Task: estimate the BLYP result for cubic ruthenium diselenide [Pa-3].
Answer: lattice constant a 6.132 Å
Measurements on RuSe2 (Pa-3) find a = 5.934 Å (diffraction).

Task: estimate the DFT-PBE result for orthorhombic dicalcium ferrite [Pnma].
Answer: lattice constant a 5.481 Å and lattice constant b 14.816 Å
In the lab, it shows a = 5.429, b = 14.771, c = 5.559 Å (diffraction, on the paper's own axes).